Computed values

Task: estimate the PBEsol result for Ba$_{2}$H$_{3}$NO$_{6}$ (P-62m) (uniaxial [0001] strain of +2%) (remark: without LO-TO splitting).
Answer: top optical phonon 3669 cm-1

Task: estimate the PBEsol result for MoAg (R-3m) (remark: without LO-TO splitting).
Answer: top optical phonon 203 cm-1

Q: What does GFN1-xTB (tight binding) give for GeSi$_{3}$ (P-6m2) ((11-20)-plane biaxial strain: +1.5%, cell clamped out of plane) (remark: without LO-TO splitting)?
A: The top optical phonon is 420 cm-1.
When Si0.75Ge0.25 (diamond-type random alloy, Fd-3m) is measured, the highest zone-centre phonon is 502 cm⁻¹ (film, 300 K, Raman scattering).

Q: What does PET-OMAD-S (machine-learned potential) give for Ag$_{2}$SnBr$_{6}$ (Fm-3m) (remark: without LO-TO splitting)?
A: The top optical phonon is 230 cm-1.

Q: What does MACE-MPA-0 (machine-learned potential) give for ScLuO$_{3}$ (P-3m1) (remark: without LO-TO splitting)?
A: The top optical phonon is 583 cm-1.

Task: estimate the r2SCAN result for GeSiO$_{4}$ (P2) (fixed SnSiO$_{4}$ cell) (remark: without LO-TO splitting).
Answer: top optical phonon 1109 cm-1

Q: What does PBE give for Ruddlesden-Popper Sr2SnO4 (I4/mmm) (remark: without LO-TO splitting)?
A: The top optical phonon is 628 cm-1.

Q: What does PBEsol give for Ag2Ge2O3 (R-3m) (at 1.5 GPa) (remark: without LO-TO splitting)?
A: The top optical phonon is 656 cm-1.

Task: estimate the PBEsol result for chalcopyrite cadmium silicon diarsenide (remark: without LO-TO splitting).
Answer: top optical phonon 381 cm-1

Q: What does LDA give for B$_{2}$NAs (P-4m2) (remark: without LO-TO splitting)?
A: The top optical phonon is 850 cm-1.

Q: What does MACE-MPA-0 (machine-learned potential) give for Cd$_{4}$Hg$_{2}$S$_{3}$Se$_{3}$ (P-3m1) (remark: without LO-TO splitting)?
A: The top optical phonon is 215 cm-1.

Task: estimate the PBEsol result for InBGaAl$_{2}$N$_{5}$ (R3m) (remark: without LO-TO splitting).
Answer: top optical phonon 1111 cm-1

Task: estimate the PBEsol result for an atomically thin sheet of Ga$_{2}$SeS (ε$_{biax}$ = +3% in plane) (remark: without LO-TO splitting).
Answer: top optical phonon 326 cm-1

Task: estimate the PBE result for TiSiC$_{2}$ (P3m1) (at 9 GPa) (remark: without LO-TO splitting).
Answer: top optical phonon 834 cm-1

Task: estimate the PBEsol result for TaNbO$_{5}$ (Pm) (under biaxial strain of +1.2% in the (001) plane) (remark: without LO-TO splitting).
Answer: top optical phonon 824 cm-1

Q: What does PET-OMat-S (machine-learned potential) give for W$_{2}$NbSi$_{6}$ (C2/m) (remark: without LO-TO splitting)?
A: The top optical phonon is 413 cm-1.

Q: What does PBEsol give for an atomically thin sheet of ZnSiSe$_{3}$ (remark: without LO-TO splitting)?
A: The top optical phonon is 425 cm-1.

Q: What does PBEsol give for BiRu2AsO6 (R3) (remark: without LO-TO splitting)?
A: The top optical phonon is 599 cm-1.

Task: estimate the SevenNet-l3i5 (machine-learned potential) result for Hf$_{3}$Mo$_{2}$N$_{5}$ (Immm) (remark: without LO-TO splitting).
Answer: top optical phonon 570 cm-1

Task: estimate the WC result for fluorite calcium difluoride (remark: without LO-TO splitting).
Answer: top optical phonon 332 cm-1
Experimentally, it has a highest zone-centre phonon of 320 cm⁻¹ (fluorite, Raman spectroscopy).

Q: What does PBEsol give for BaIn2 (P4/nmm) (-4.5% uniaxial strain along [110]) (remark: without LO-TO splitting)?
A: The top optical phonon is 137 cm-1.

Task: estimate the non-SCC DFTB (tight binding) result for α-cristobalite silicon(IV) oxide (uniaxial [001] strain of +1%) (remark: without LO-TO splitting).
Answer: top optical phonon 1183 cm-1
Experimentally, unstrained SiO2 (P41212) has a highest zone-centre phonon of 1196 cm⁻¹ (powder, infrared spectroscopy).

Q: What does PBE+D3(BJ) give for HfSSe (P3m1) (under biaxial strain of +0.5% in the (0001) plane) (remark: without LO-TO splitting)?
A: The top optical phonon is 301 cm-1.

Q: What does MACE-MPA-0 (machine-learned potential) give for MnFeNi$_{6}$ (P4/mmm) (remark: without LO-TO splitting)?
A: The top optical phonon is 265 cm-1.

Task: estimate the SevenNet-l3i5 (machine-learned potential) result for CaCdZn$_{4}$O$_{6}$ (Cm) (remark: without LO-TO splitting).
Answer: top optical phonon 544 cm-1

Q: What does PET-OMat-S+D3(BJ) (machine-learned potential) give for Ga4PAs3 (R3m) (remark: without LO-TO splitting)?
A: The top optical phonon is 356 cm-1.

Task: estimate the PET-OMAD-S (machine-learned potential) result for a sheet of AuInS2 (remark: without LO-TO splitting).
Answer: top optical phonon 296 cm-1

Task: estimate the PBEsol result for NbRuCoAl (P4mm) (remark: without LO-TO splitting).
Answer: top optical phonon 381 cm-1

Task: estimate the PET-MAD-S 1.6 (machine-learned potential) result for an atomically thin sheet of zinc(II) chloride (ε$_{biax}$ = +1% in plane) (remark: without LO-TO splitting).
Answer: top optical phonon 261 cm-1

Task: estimate the PBE result for Lu$_{3}$CuS$_{3}$Te$_{2}$ (P-62m) (remark: without LO-TO splitting).
Answer: top optical phonon 351 cm-1

Task: estimate the PBE result for GaNbC2 (P63mc) (on the lattice of GaVC2) (remark: without LO-TO splitting).
Answer: top optical phonon 875 cm-1

Task: estimate the SevenNet-l3i5 (machine-learned potential) result for LiZrNbAg (Pmm2) (remark: without LO-TO splitting).
Answer: top optical phonon 390 cm-1